First-principles data

* ordered Ga₀.₆Al₀.₄P₀.₂As₀.₈ in R3m, uniaxial strain ε = -0.8% along [112̄0]: r²SCAN volume 22.2 Å³ per atom
* ordered In₀.₂₅Al₀.₅Ga₀.₂₅As₀.₂₅Sb₀.₇₅ in Pm: r2SCAN+D4 volume 28.6 Å³ per atom
* HgZnPb2As4 in I-4: GGA-PBEsol volume 27.9 Å³ per atom
* β-TaNO, (001) in-plane biaxial strain of -1%: vdW-DF2 volume 11.3 Å³ per atom; vs experiment: unstrained TaNO (P21/c): volume 10.66 Å³/atom (diffraction)
* Mo₃V in Immm: GGA-PBEsol volume 14.7 Å³ per atom
* TiBaLi₂O₄ in I4̄2m: LDA volume 12.5 Å³ per atom
* AgPdHf₂ in Fm3̄m: LDA volume 17.6 Å³ per atom
* Nb₃TiC₄ in Pm3̄m: rSCAN volume 11.1 Å³ per atom
* PdNb₆Mo in I4/mmm: TM volume 17.1 Å³ per atom
* ordered Hf₀.₅Ti₀.₅S₂ in P3̄m1: LDA volume 19.0 Å³ per atom
* ordered Mg₀.₅Cd₀.₅Se in I4̄2d: HSE volume 27.6 Å³ per atom
* ordered In₀.₂Ga₀.₈N in Imm2: GGA-PBEsol volume 12.1 Å³ per atom
* ordered In₀.₅Al₀.₅P₀.₅As₀.₅ in R3m, (0001) in-plane biaxial strain of +0.5%: N12 volume 23.8 Å³ per atom
* ordered Al₃.₅Ga₀.₅CO₄ in Cm: LDA volume 12.2 Å³ per atom
* α-nitrogen (N), 3 GPa: rVV10 volume 15.2 Å³ per atom
* SnGeSeTe in R3m, +3% biaxial strain in the (0001) plane: BEEF-vdW volume 30.8 Å³ per atom
* NbV2CN2 in Amm2: GGA-PBEsol volume 9.4 Å³ per atom
* Ga₃P₂As in Pmm2: r²SCAN volume 21.0 Å³ per atom
* hexagonal diamond silicon, uniaxial strain ε = +1% along [0001]: modified Tersoff (force field) volume 20.1 Å³ per atom; vs experiment: unstrained Si (Fd-3m): volume 20.02 Å³/atom (298 K, diffraction)
* SnGaAl₃As₂Se in Cm: HSE volume 24.9 Å³ per atom
* LAO in P6₃/mmc: SevenNet-0 (machine-learned potential) volume 13.8 Å³ per atom; vs experiment: LaAlO3 (Pm-3m): volume 11.08 Å³/atom (diffraction)
* Bi4Se2S in R-3m, at 4.5 GPa: GFN1-xTB (tight binding) volume 25.3 Å³ per atom
* InGa2Al3As4BiSb in Cm: MACE-MPA-0 (machine-learned potential) volume 27.1 Å³ per atom
* ordered CaAl₁.₅Ga₀.₅Te₄ in Pm: PET-OMat-S (machine-learned potential) volume 32.5 Å³ per atom
* PdTa in P4/nmm, uniaxial strain ε = +1.6% along [100]: HISS volume 16.3 Å³ per atom
* ordered CdS₀.₆Te₀.₄ in C2: r²SCAN volume 28.9 Å³ per atom
* CGeSi₈ in R3m: GFN1-xTB (tight binding) volume 20.0 Å³ per atom
* ZrOTe in P4/nmm: rev-vdW-DF2 volume 20.2 Å³ per atom
* SnTiHfS₆ in R3: r2SCAN+D3(BJ) volume 21.7 Å³ per atom
* Hf₂CS in R3̄m: SevenNet-l3i5 (machine-learned potential) volume 15.0 Å³ per atom
* ordered Cd₀.₇₅Zn₀.₂₅O in P4̄3m, (110) in-plane biaxial strain of -0.5%: r²SCAN volume 15.0 Å³ per atom
* NbRb₂SeBr₃F₂ in Fmm2: LDA volume 26.5 Å³ per atom